DFT results

MgNb3O6 (C2/m) / r2SCAN / maximum magnetic moment on an individual atom: 0.23 μ_B / saturation magnetisation μ_0M_s: 0.10 T / magnitude of the spin polarization at the Fermi level: 85 % / min(E_non-FM) − E_FM: 1 meV per magnetic atom
Mg4TlPb (P4/mmm) / r2SCAN / heat of formation: -0.10 eV per atom
Na3Tl2Bi3 (Cmcm) / r²SCAN+rVV10 / calculated density: 7.42 g/cm^3 / cohesive energy: 2.19 eV per atom / density of states at the Fermi level: 0.259 per eV per atom
Ag3Al2Te4I (I-4m2) / r²SCANh / heat of formation: -0.44 eV per atom
K2PdBr5 (C2/m) / r²SCAN+rVV10 / heat of formation: -1.18 eV per atom
Sr4AgPSe2 (Cmcm), no spin / r2SCAN / calculated density: 4.29 g/cm^3 / cohesive energy: 3.86 eV per atom / density of states at the Fermi level: 0.23 per eV per atom
Cu2MnFeS4 (Pmn21) / r2SCAN / maximum magnetic moment on an individual atom: 3.94 μ_B / saturation magnetisation μ_0M_s: 0.00 T / magnitude of the spin polarization at the Fermi level: 0.0 % / min(E_non-FM) − E_FM: -163.7 meV per magnetic atom
potassium hexafluororhodate(IV) (P-3m1) / HSE06 / calculated band gap E_g: 2.25 eV
NaNi2O4 (P21/m) / r2SCAN / proportion of oxygen p states at the valence band edge: 61 %
Fr2IBr5 (C2/m) / r²SCAN+rVV10 / net magnetic moment μ: 0.00 μB/atom
Al2VO4(PO4) (Amm2) / r²SCAN+U / calculated band gap E_g: 3.64 eV
TaI3Br (Pm) / HSE06 / calculated band gap E_g: 1.48 eV
Ce2O2(CN2) (P-3m1) / the Hubbard-I limit (on PBEsol, with multiplets scaled to measurement) / f-ion valence in the Hubbard-I approximation: 3 / valence-band-to-f charge-transfer energy in the Hubbard-I approximation: 6.7 eV
Ag2Mn3O8 (C2/m) / PBE / calculated density: 5.58 g/cm^3 / formation energy with respect to competing phases: 52 meV/atom / cohesive energy: 4.39 eV per atom / density of states at the Fermi level: 0.27 per eV per atom
Na2TcI6 (P-31m) / r²SCAN+rVV10 / heat of formation: -0.75 eV per atom
Ba5Bi2O9Cl2 (R-3m) / HSE06 / calculated E_g (direct): 1.90 eV
rhombohedral perovskite lanthanum chromite / r²SCAN+U / heat of formation: -3.20 eV per atom; vs experiment: LaCrO3 (Pnma): formation enthalpy -1536 kJ/mol (298.15 K, from solid-state cell emf measured at 875-1175 K)
MgRuSe2 (P-3m1) / HSE06 / calculated E_g (direct): 1.54 eV
Rb2Tl5Mn2F11 (Amm2) / r2SCAN / heat of formation: -2.39 eV per atom
K2LiCrCl6 (P-3m1) / r²SCAN+U / volume per atom: 24.7 Å^3/atom
CsCuZrTe3 (Cmcm) / PBE / net magnetic moment μ: 0.00 μB/atom
LuCo5 (P6/mmm) / r2SCAN / maximum magnetic moment on an individual atom: 1.87 μ_B / saturation magnetisation μ_0M_s: 1.16 T / magnitude of the spin polarization at the Fermi level: 65 %
LiLaTeF2 (R3m) / HSE06 / calculated band gap E_g: 3.62 eV
LuCuSi (P-6m2) / r2SCAN / net magnetic moment μ: 0.00 μB/atom